DFT results

DFT-PBEsol predicts that AlRu₃Ti₄ (Pmmm, #47) has a volume per atom of 14.5 Å³ per atom.
AM05 gives ZnAgCsSe₂ (I4̄m2, #119) a volume per atom of 26.4 Å³ per atom.
DFT-PBEsol predicts that ZnNiHf₄ (Cmmm, #65) has a volume per atom of 18.2 Å³ per atom.
r2SCAN+rVV10 predicts that ZnAgNi₂ (P4/mmm, #123) has a volume per atom of 12.5 Å³ per atom.
DFT-r2SCAN gives Ga₂MgSe₄ (P4̄2m, #111) a volume per atom of 25.4 Å³ per atom.
DFT-PBEsol predicts that Y₂SrF₈ (C2/m, #12) (-1% uniaxial strain along [001]) has a volume per atom of 13.0 Å³ per atom.
DFT-PBEsol predicts that SnGeSTe (Pm) has a volume per atom of 27.0 Å³ per atom.
PET-MAD-S 1.6 (machine-learned potential) predicts that MgHg4Se5 (I-4m2) has a volume per atom of 29.1 Å³ per atom.
DFT-PBEsol predicts that InCa₂PN₄ (Pmn2₁, #31) has a volume per atom of 14.2 Å³ per atom.
r2SCAN+rVV10 predicts that Co₃Fe₆SiGe₂ (C2/m, #12) has a volume per atom of 11.8 Å³ per atom.
r2SCAN+SOC gives SnBaF₆ (R3̄m, #166) (+2% uniaxial strain along [11-20]) a volume per atom of 15.3 Å³ per atom.
DFT-PBEsol predicts that TiLi₂F₆ (P3̄1m, #162) has a volume per atom of 10.2 Å³ per atom. Experiment gives TiLi2F6 (P42/mnm) a volume of 10.64 Å³/atom (diffraction).
DFT-PBEsol predicts that NbS (P6̄m2, #187) has a volume per atom of 15.2 Å³ per atom. Experiment gives it a volume of 15.55 Å³/atom (diffraction).
DFT-r2SCAN predicts that ordered InP₀.₂₅As₀.₂₅Sb₀.₅ (Pmm2, #25) has a volume per atom of 31.0 Å³ per atom.
DFT-r2SCAN predicts that PbSnBa₂O₆ (C2/m, #12) (-1% uniaxial strain along [100]) has a volume per atom of 14.9 Å³ per atom.
rSCAN predicts that D022 TaAl3 (I4/mmm) has a volume per atom of 15.6 Å³ per atom. Measurements on it find a volume of 15.75 Å³/atom (293 K, diffraction).
PET-OMAD-S (machine-learned potential) predicts that half-Heusler NiLuSb (F4̄3m, #216) (at 4 GPa) has a volume per atom of 19.1 Å³ per atom. Experimentally, NiLuSb (F-43m) at ambient pressure has a volume of 20.04 Å³/atom (diffraction).
WC gives NiAs-type MgSe (P6₃/mmc, #194) a volume per atom of 20.8 Å³ per atom.
r2SCAN+rVV10 gives SnMgCd (P4/nmm, #129) a volume per atom of 23.7 Å³ per atom.
DFT-r2SCAN gives rutile GeO₂ (P4₂/mnm, #136) (+1% biaxial strain in the (110) plane) a volume per atom of 9.5 Å³ per atom. As measured, unstrained GeO2 (P42/mnm) has a volume of 9.26 Å³/atom (diffraction).
DFT-r2SCAN gives ordered Ga₀.₆Al₀.₄P₀.₂As₀.₈ (R3m, #160) a volume per atom of 22.3 Å³ per atom.
DFT-PBEsol gives NiAs-type MgTe (+1.5% biaxial strain in the (11-20) plane) a volume per atom of 26.2 Å³ per atom. Experiment gives unstrained MgTe (P63mc) a volume of 32.42 Å³/atom (diffraction).
DFT-PBEsol predicts that Ag₂MgSbS₄ (I4̄2m, #121) has a volume per atom of 23.8 Å³ per atom.
DFT-PBEsol gives GaInCdSe₂Te₂ (C2, #5) (at 2 GPa) a volume per atom of 28.5 Å³ per atom.
MACE-MPA-0 (machine-learned potential) gives In2AsSb (I-42d) a volume per atom of 32.8 Å³ per atom.
SevenNet-0 (machine-learned potential) predicts that ordered Cs₀.₅Rb₁.₅KAs (P3m1, #156) (-1% uniaxial strain along [0001]) has a volume per atom of 43.3 Å³ per atom.
DFT-r2SCAN predicts that Bi₃PS₂ (Immm, #71) has a volume per atom of 25.4 Å³ per atom.
MACE-MPA-0 (machine-learned potential) predicts that Hf2Ti2O (P-3m1) has a volume per atom of 16.3 Å³ per atom.
MS-B86bl gives Ag₂FePd₃ (P4/mmm, #123) a volume per atom of 15.3 Å³ per atom.
HSE06+D3(BJ) gives VSnS₄ (R3m, #160) a volume per atom of 18.8 Å³ per atom.
DFT-HSE06 gives Mg2SiSeS3 (P1) a volume per atom of 23.2 Å³ per atom.
DFT-r2SCAN predicts that CrMo₄ (P1̄, #2) has a volume per atom of 14.8 Å³ per atom.